Computed values

r²SCAN predicts that Si6Ge3CSn2 (space group P1) (+1% equibiaxial strain in (010)) has a calculated bandgap energy of 0.00 eV.
GGA-PBEsol predicts that zinc(II) sulfide (space group P6_422) has a calculated bandgap energy of 1.55 eV. Measurements on ZnS (phase not stated) find a band gap of 3.8 eV (direct).
PBE0@PBE predicts that the magnesium tin oxide MgSn2O5 (space group Cmcm) has a calculated bandgap energy of 4.27 eV.
HSE06+D3(BJ)-ATM predicts that AgSbNb2O7 (space group I-4m2) (at 2.5 GPa) has a calculated bandgap energy of 2.32 eV.
r²SCAN gives ScHg2SbO6 (space group Fm-3m) a calculated bandgap energy of 0.00 eV.
HSE gives ordered In0.75Al0.25P0.25As0.75 (space group Pm) a calculated bandgap energy of 1.16 eV.
GGA-PBEsol gives the V-Mo-Ru compound V2MoRu (space group Fm-3m) (3 GPa) a calculated bandgap energy of 0.00 eV.
HSE06@PBE predicts that In2GaP3 (space group P3m1) (-0.75% uniaxial strain along [0001]) has a calculated bandgap energy of 1.34 eV.
r²SCAN gives zirconium disulphide (space group Pca2_1) (-1.5% uniaxial deformation along [100]) a calculated bandgap energy of 1.23 eV. Experiment gives unstrained ZrS2 (P-3m1) a band gap of 1.82 eV.
PBEsol0 gives HfSnS2Se2 (space group P3m1) (-1.5% equibiaxial strain in (0001)) a calculated bandgap energy of 1.89 eV.
GGA-PBEsol gives MgZnO2 (space group P-6m2) (-0.8% uniaxial strain along [0001]) a calculated bandgap energy of 1.14 eV. In experiments on MgZnO2 (alloy, P63mc), the band gap is 4.5 eV (film).
HSE predicts that ordered W0.5Mo0.5Se2 (space group P-6m2) has a calculated bandgap energy of 1.23 eV. Experimentally, W0.5Mo0.5Se2 (monolayer, P63/mmc) has an optical gap of 1.65 eV (monolayer, 12 K, photoluminescence).